Simulation summary

| crystal | symmetry | case | functional | remark | result | experiment |
|---|---|---|---|---|---|---|
| CS₂ | Pbcn | - | HSE06+D3 | - | theoretical E_gap 4.08 eV | - |
| BaSrSbBr | R3m | - | SevenNet-0 (machine-learned potential) | - | minimum optical phonon frequency ω_min at the Γ point (imaginary modes negative) 54.58 cm^-1 | - |
| AlB2-type CrB₂ | P6/mmm | - | DFT (PBEsol) | - | volume per atom 7.4 Å³/atom | volume = 7.82 Å³/atom (diffraction) |
| Ta₂CSeTe | P3m1 | - | rev-vdW-DF2 | - | heat of formation -0.68 eV per atom | - |
| Hf2N2Se | P63/mmc | -0.8% biaxial strain in the (0001) plane | MS0 | - | average electron effective mass 0.42 m0 | - |
| TaW3Cu2 | Cmmm | -3% uniaxial strain along [010] | r2SCAN meta-GGA | - | maximum distance from Cu to its first-shell neighbors 3.314 Å; mean transverse normal strain 0.984 % | - |
| CCl2F2 | Fdd2 | at 3 GPa | HSE06+BSE | doubtful: the result may have an error that comes from the set-up or the analysis | EX (lowest bright state) 5.189 eV | - |
| Sb₅Se₄ | I4/m | - | r²SCAN+D3(BJ) | - | theoretical E_gap 0.00 eV | - |
| Ta₃WTi₂C₆ | P-3m1 | -1% axial strain in the [11-20] direction | optB88-vdW | - | density of states within about 0.4 eV of the Fermi energy 0.331 states/eV per atom | - |
| LiLa2TaO6 | P21/c | - | HSE06 hybrid DFT | - | theoretical E_gap 5.64 eV | - |
| O₂BrF | Cc | at 3 gigapascals | HSE06+D3 | - | theoretical E_gap 4.14 eV | - |
| YMn3Ga9 | C2/m | - | DFT (PBEsol) | doubtful: the run may have ended in a false, metastable or unconverged electronic or spin state | theoretical density 7.490 g/cm3; lattice constant a 5.086 Å; unit-cell edge length c 6.620 Å | - |
| MgSc₂Se₄ | I-4 | - | optPBE-vdW | - | B0 25 GPa | - |
| ZrSeTe | C2 | - | vdW-DF2 | doubtful: it includes the strain energy of another functional's geometry | ΔE vs. C2/m order 7.324 meV atom⁻¹ | - |
| Ba2PbGeO6 | P4/mmm | - | SevenNet-l3i5 (machine-learned potential) | - | polycrystalline shear modulus in the Voigt-Reuss-Hill approximation 73.42 GPa; polycrystalline Young's modulus (Hill) 179.9 GPa; elastic stiffness coefficient c11 209.2 GPa; elastic stiffness coefficient c12 66.57 GPa; elastic stiffness coefficient c13 56.21 GPa; elastic stiffness coefficient c33 205.9 GPa | - |
| VGe2 | I4/mmm | - | PET-OMAD-S (machine-learned potential) | - | B0 139 GPa | - |
| CoRh3Bi4S4 | R3 | - | evGW@r²SCAN | - | theoretical E_gap 0.92 eV | - |
| In₂GaAl₂P₅ | I-4m2 | - | DFT (PBEsol) | - | elastic stiffness coefficient c13 59.87 GPa; elastic stiffness coefficient c33 113.1 GPa; elastic stiffness coefficient c44 52.29 GPa; Poisson's ratio (Voigt–Reuss–Hill average) 0.279; empirical-model Hv 6.087 GPa; longitudinal wave speed cL in a polycrystal 5.889 km/s | - |
| TiNbZn₄ | F-43m | - | DFT (PBEsol) | - | volume per atom 14.4 Å³/atom | - |
| zinc-blende CdS | F-43m | - | DFT-LDA | - | volume per atom 23.8 Å³/atom | volume = 24.81 Å³/atom (diffraction) |
| Hf₃Pt₂NiGe₃ | P3m1 | - | DFT (PBEsol) | - | B0 160 GPa | - |
| Al₂B₂NAs₃ | Amm2 | - | HSE06 hybrid DFT | - | heat of formation 0.00 eV per atom | - |
| C₃H₆N₈ | P-1 | - | HSE06+D3(BJ) | - | volume per atom 8.6 Å³/atom | volume = 8.57 Å³/atom (150 K, diffraction) |
| ScAgNiGa | P-6m2 | - | PET-OMat-S (machine-learned potential) | - | polycrystalline shear modulus in the Voigt-Reuss-Hill approximation 40.98 GPa; polycrystalline Young's modulus (Hill) 108.6 GPa; structural energy difference relative to the P63mc form 3.67 meV atom⁻¹; Poisson's ratio (Voigt–Reuss–Hill average) 0.325; longitudinal wave speed cL in a polycrystal 4.759 km/s; transverse acoustic velocity vT in polycrystalline form 2.423 km/s | - |
| YGa₁₂ | Fm-3m | - | PET-MAD-S 1.6 (machine-learned potential) | - | B0 57 GPa | - |
| C19Cr2Fe3O19Sb2 | P-1 | -3% uniaxial strain along [010] | HSE06 hybrid DFT | - | theoretical E_gap 2.80 eV | - |
| KPrS₂ | R-3m | (0001) plane strained biaxially by -0.8% | DFT (PBEsol) | - | volume per atom 26.4 Å³/atom | unstrained KPrS2 (R-3m): volume = 27.77 Å³/atom (302 K, diffraction) |
| YNaO2 | P63/mmc | - | DFT-LDA | - | theoretical direct band gap 1.901 eV | - |
| Cs₂H₂Te | C2/c | (010) plane strained biaxially by +1% | DFT-LDA | doubtful | hole conductivity effective mass (directional harmonic mean) 1.900 m0 | - |
| Co₃CuNi₄ | Cm | (001) plane strained biaxially by -3% | r2SCAN meta-GGA | - | volume per atom 10.3 Å³/atom | - |
| LuPt₅As | P4/mmm | - | HSE06 hybrid DFT | - | density of states within about 0.2 eV of the Fermi energy 0.145 states/eV per atom | - |
| Pb₈Cd₂SeS₅Te₄ | Cm | - | DFT (PBEsol) | - | volume per atom 27.5 Å³/atom | - |